Within rigid-ion Morse (force field), orthorhombic MnO3Sr2 [Immm] (+1% uniaxial strain parallel to [010]) (remark: doubtful: it relaxed to a cell whose proportions differ from the given one's by over 8%) is found to have a volume of 15.7 Å3/atom.

Sr2CoRuFe2Si4 [C222] was studied in r²SCAN, where its volume equals 17.2 Å3/atom.

hexagonal Ni3W [P6_3/mmc] was studied in HSE06, where its volume equals 11.6 Å3/atom.

Within rVV10, Ca2PbI6 [C2/m] is found to have a volume of 41.3 Å3/atom.

CdI2-type hafnium diselenide (at p = 3 GPa) was studied in SCAN+rVV10, where its volume equals 23.3 Å3/atom.

rhombohedral GeSc2Se4 [R3m] was studied in rVV10, where its volume equals 25.1 Å3/atom.

Within LDA, rhombohedral CdGaSbTe [R3m] (biaxial ε∥ = +0.75%, (0001) plane) is found to have a volume of 30.5 Å3/atom.

In experiments on V3Si (Pm-3n), the volume is 13.30 Å³/atom (diffraction). cubic trivanadium silicide was studied in HSE06, where its volume equals 12.7 Å3/atom.

Within rVV10, monoclinic AlAsPTl [Cc] is found to have a volume of 26.1 Å3/atom.

TiTa4 [R-3m] (-3.6% biaxial strain in the (0001) plane) was studied in PBEsol, where its volume equals 16.8 Å3/atom.

rhombohedral Mg4Se3Te [R3m] was studied in PBEsol, where its volume equals 27.8 Å3/atom.

Within MACE-MPA-0 (machine-learned potential), hexagonal AlCHfTa [P-6m2] is found to have a volume of 15.4 Å3/atom.

When SrTa2O6 (Pnma) is measured, the volume is 13.12 Å³/atom (diffraction). Within PBEsol, monoclinic strontium metatantalate [C2/m] is found to have a volume of 14.6 Å3/atom.

RhIrAl2 [Fm-3m] was studied in LDA, where its volume equals 13.1 Å3/atom.

In5Al2P4As3 [R3m] (+2.4% biaxial strain in the (0001) plane) was studied in r²SCAN, where its volume equals 26.2 Å3/atom.

RbPbH2 [C2] was studied in HSE06, where its volume equals 31.2 Å3/atom.